Calculated properties

Q: What does MACE-MPA-0 (machine-learned potential) give for cubic Mo2Ir (space group Fm-3m, No. 225)?
A: The formation energy is 0.54 eV/atom.

Q: What does PBE+D3(BJ) give for trigonal SnTi2MoS8 (space group P3m1, No. 156)?
A: The density of states within about 0.4 eV of the Fermi level is 0.270 states/eV per atom.

Q: What does r2SCAN meta-GGA give for monoclinic Pb3ZrTi2O9 (space group Pm, No. 6) (+4.5% shear strain between [100] and [010])?
A: The energy relative to the unstrained cell is 5.079 meV/atom and the shear stress is 2.838 GPa.

Task: estimate the r2SCAN meta-GGA result for monoclinic ordered Mg0.4Zn0.6O (space group Cm, No. 8) (+2.4% biaxial strain in the (001) plane).
Answer: hole mass (harmonic mean over directions) 0.999 m_e, energy relative to the unstrained cell 6.052 meV/atom and mean in-plane stress, positive in tension 3.315 GPa

Q: What does PBE+D3(BJ) give for rhombohedral Sb2SeTe2 (space group R3m, No. 160) (+0.5% uniaxial strain along [1-100])?
A: The mean transverse strain is -0.164 %.

Task: estimate the HSE06 hybrid DFT result for rhombohedral Y3AlN4 (space group R-3m, No. 166) (on the lattice of Y3ScN4).
Answer: computed smallest direct gap 2.283 eV

Q: What does DFT (PBE) give for trigonal ordered In0.5Al0.5Sb (space group P3m1, No. 156) (on the lattice of InGaSb2)?
A: The computed band gap is 0.16 eV.

Q: What does MACE-MPA-0 (machine-learned potential) give for cubic RuSi2 (space group Fm-3m, No. 225) (remark: without LO-TO splitting)?
A: The highest zone-center phonon is 265 cm-1.

Task: estimate the DFT-LDA result for rhombohedral HfZr4CN4 (space group R-3m, No. 166) (+4.5% uniaxial strain along [0001], other dimensions held).
Answer: mean distance to the nearest neighbour 2.288 Å, shortest distance from Hf to its first shell of neighbours 2.263 Å and longest distance from Hf to its first shell of neighbours 2.263 Å

Task: estimate the DFT (PBEsol) result for tetragonal ordered Cd0.5Zn0.5Te (space group P-4m2, No. 115).
Answer: lowest optical phonon at the zone centre (negative if imaginary) 42.86 cm⁻¹

Q: What does DFT (PBEsol) give for TbH2 (space group Fm-3m) (-1.5% biaxial strain in the (111) plane) (remark: not the ground state; doubtful: the cells may differ in a second way, such as a distortion that only some of them made, so their differences needn't come from the stated change)?
A: The density of states within about 0.2 eV of the Fermi level is 3.265 states/eV per atom.

Task: estimate the PBEsol+D3(BJ) result for Cd2Cl3Br (space group P-6m2) (remark: without LO-TO splitting).
Answer: highest zone-center phonon 308 cm-1

Task: estimate the HSEsol result for monoclinic ordered Sc0.5Al0.5N (space group C2/m, No. 12) (+4.5% shear strain between [010] and [100]).
Answer: computed smallest direct gap 2.813 eV

Task: estimate the DFT (PBE) result for trigonal YScAl2O6 (space group P-3m1, No. 164) (-0.5% biaxial strain in the (10-10) plane).
Answer: hole mass (harmonic mean over directions) 1.191 m_e, energy relative to the unstrained cell 0.576 meV/atom and mean in-plane stress, positive in tension -1.477 GPa

Task: estimate the r2SCAN meta-GGA result for tetragonal LiAg2Tl (space group I4/mmm, No. 139).
Answer: computed band gap 0.00 eV

Task: estimate the DFT (PBE) result for TiGe (space group F-43m) (remark: doubtful: the cell is unstable against strain in DFT).
Answer: elastic constant C11 51.95 GPa, elastic constant C12 64.96 GPa and elastic constant C44 -11.58 GPa

Q: What does optB88-vdW give for cubic titanium(III) nitride (space group Fm-3m, No. 225) (on the lattice of ZrN)?
A: The bulk modulus is 83 GPa.
When unstrained TiN (rock-salt, Fm-3m) is measured, the bulk modulus is 318 GPa.

Q: What does PET-MAD-S 1.6 (machine-learned potential) give for monoclinic Mg4SSeTe2 (space group Cm, No. 8)?
A: The shear modulus (Hill average) is 16.06 GPa, the Young's modulus (Hill average) is 42.81 GPa, the Poisson's ratio (Hill average) is 0.333, the longitudinal speed of sound in a polycrystal is 4.378 km/s, the transverse speed of sound in a polycrystal is 2.193 km/s and the elastic Debye temperature is 238.9 K.

Task: estimate the GW (G₀W₀@PBEsol) result for 3R-molybdenum(IV) telluride.
Answer: computed smallest direct gap 1.304 eV
Measurements on MoTe2 (P63/mmc) find a smallest direct gap of 1.03 eV (room-temperature photoluminescence).

Task: estimate the WC result for cubic K2NaMoF6 (space group Fm-3m, No. 225).
Answer: magnetic moment 0.30 μB/atom

Task: estimate the RPBE result for cubic Sr2ZrTiO6 (space group Fm-3m, No. 225) (-2% uniaxial strain along [001]).
Answer: computed band gap 2.44 eV

Q: What does r2SCAN meta-GGA give for Ni3Pd (space group Pmmn) (spins ferromagnetic)?
A: The magnetic moment is 0.66 μB/atom.
When Ni0.75Pd0.25 (alloy, Fm-3m) is measured, the saturation moment per atom is 0.59 μB.

Task: estimate the HSE03 result for monoclinic HfZr2TiO8 (space group Pm, No. 6) (+3% biaxial strain in the (001) plane).
Answer: computed smallest direct gap 4.780 eV

Q: What does PET-OMAD-S (machine-learned potential) give for trigonal Ti3Ta3Ru4Cu2 (space group P-3m1, No. 164) (+2.4% biaxial strain in the (0001) plane, other dimensions held)?
A: The energy relative to the unstrained cell is 22.69 meV/atom and the mean in-plane stress, positive in tension is 9.767 GPa.

Task: estimate the DFT (PBEsol) result for orthorhombic Sn2NTe (space group Pmm2, No. 25).
Answer: density of states within about 0.2 eV of the Fermi level 0.387 states/eV per atom

Task: estimate the PET-MAD-S 1.6 (machine-learned potential) result for trigonal PbCdSSe (space group P3m1, No. 156) (+1% uniaxial strain along [11-20], other dimensions held).
Answer: energy relative to the unstrained cell 0.657 meV/atom and uniaxial stress, positive in tension 0.856 GPa

Q: What does DFT (PBEsol) give for GaAl3As4 (space group Amm2) (+3% uniaxial strain along [100])?
A: The longest distance from Ga to its first shell of neighbours is 2.484 Å and the mean transverse strain is -0.765 %.

Q: What does GW (G₀W₀@PBE) give for rhombohedral aluminium hydride (space group R-3c, No. 167) (at 4.5 GPa)?
A: The computed band gap is 4.82 eV.
As measured, AlH3 (R-3c) at ambient pressure has an optical gap of 3.72 eV (powder, UV-vis diffuse reflectance absorption edge).

Task: estimate the r2SCAN meta-GGA result for wurtzite GaSb (space group P63mc) (+2.4% uniaxial strain along [11-20], other dimensions held).
Answer: lowest optical phonon at the zone centre (negative if imaginary) 38.74 cm⁻¹

Task: estimate the PET-MAD-S 1.6 (machine-learned potential) result for zinc-blende gallium monophosphide.
Answer: bulk modulus 78 GPa
In experiments on it, the bulk modulus is 88 GPa (zincblende).

Task: estimate the DFT (PBE) result for zinc-blende cadmium(II) telluride (space group F-43m, No. 216).
Answer: volume 35.9 Å³/atom
As measured, it has a volume of 34.01 Å³/atom (diffraction).

Task: estimate the DFT (PBEsol) result for orthorhombic CaZrMn2Co2 (space group Imm2, No. 44) (+2% biaxial strain in the (001) plane, other dimensions held).
Answer: density of states within about 0.2 eV of the Fermi level 1.031 states/eV per atom, spin polarisation near the Fermi level -8.87 %, largest spin moment on one atom 2.261 μB, energy relative to the unstrained cell 8.112 meV/atom and mean in-plane stress, positive in tension 4.340 GPa